First-principles data

[PBEsol] NbMnP [Pnma]: DOS within ~0.4 eV of EF = 0.814 states/eV per atom, spin polarization near the Fermi level = -40.00 %, max. atomic spin moment ms = 1.154 μB; vs lab value: ordered moment = 1.2 μB (orthorhombic Pnma, for Mn, earlier magnetic structure determination)